Computed values

RbSnTe3 (space group P-1), V(Sn) (q = 0) center, Sn-rich conditions by r2SCAN+rVV10 -> formation energy 1.22 eV
AgCd2AlSe4 (space group I-42m), Al on Cd's site by a hydrogen-like model (on r2SCAN's band mass) (remark: a hydrogen-like estimate) -> defect's donor level, below the conduction-band bottom 0.02 eV, defect's deepest level, from the nearer band edge 0.02 eV
zinc-blende InP (space group F-43m), Si on P's site by r2SCAN+rVV10, against HSE06's band edges -> defect's acceptor level, above the valence-band top 0.19 eV, defect's deepest level, from the nearer band edge 0.19 eV
Cu2SiSe3 (space group Cc) by HSE06 -> computed least direct gap 1.45 eV, computed band gap with spin-orbit coupling 1.41 eV
(10-11)-oriented CeIr3B2 surface (space group P6/mmm) by r2SCAN -> surface energy 1.78 J/m²
(40-1)-oriented TiV4W surface (space group C2/m) by r2SCAN -> work function 3.78 eV
(10-1)-oriented Y2IrGe surface (space group P2_1/m) by r2SCAN -> surface energy 1.01 J/m²
Ti2VO4 (space group Imma) by r2SCAN+U -> volume 11.0 Å³ per atom
Ti8Al4CN3 (space group P-3m1) by r2SCAN -> net magnetic moment 0.00 μB per atom
VMnCoGa (space group P-43m) by r2SCAN -> largest atomic moment 2.65 μB, magnetisation 0.01 T, size of the spin polarisation at Fermi level 70 % [observed: VMnCoGa (alloy, Fm-3m): saturation moment per atom 0.0925 μB (5 K, magnetization)]
TiGaGe (space group Cmcm) by r2SCAN (remark: −1.80 eV on another face) -> adsorption energy of F by r2SCAN -1.202 eV
Zr4ON (space group I4_1md) by r2SCAN -> volume 16.1 Å³ per atom
Sc4AgAlSi4 (space group P4/m) by r2SCAN -> net magnetic moment 0.00 μB per atom
double perovskite Ca2ScNbO6 by r2SCAN -> volume 12.2 Å³ per atom
LiGeSbTe3 (space group Imm2) by HSE06 -> computed band gap 0.00 eV
V4SiSe4S4 (space group F-43m) by r2SCAN+rVV10 -> volume 19.3 Å³ per atom